First-principles data

With SevenNet-l3i5 (machine-learned potential), we obtain for PbV2O6 (lead(II) metavanadate) (space group P-31m, No. 162) an atomic volume of 13 A^3/atom.
Calculations on La2YHf (space group Pmmm) with r2SCAN+SOC yield an atomic volume of 31 A^3/atom.
Calculations on ordered RbNa0.5Li0.5ZnO2 (space group Cm, No. 8) with HSE06 yield a calculated lowest direct bandgap of 3.309 eV.
With LDA, we obtain for CoFCl (space group P21/m, No. 11) a max. atomic spin moment ms of 2.537 Bohr magnetons.
With HSE06, we obtain for Sc3PS2 (space group Immm) a lowest optical-branch frequency at the BZ center (negative for an imaginary mode) of 149.2 cm⁻¹.
With LDA, we obtain for ordered La3CuSi0.5Ge0.5Se7 (space group P3, No. 143) (uniaxial strain ε = -3.6% along [1-100]) a calculated band gap of 1.3 eV.
Calculations on 3R-LaCuO2 with PBEsol (remark: without LO-TO splitting) yield a highest-frequency Γ mode without LO–TO splitting of 648 cm⁻¹. As measured, it has a highest zone-centre phonon of 652 cm⁻¹ (3-layer polytype, powder, Raman).
Calculations on MgY2Li (space group P4mm, No. 99) with PET-OMat-S (machine-learned potential) (remark: without LO-TO splitting) yield a highest-frequency Γ mode without LO–TO splitting of 294 cm⁻¹.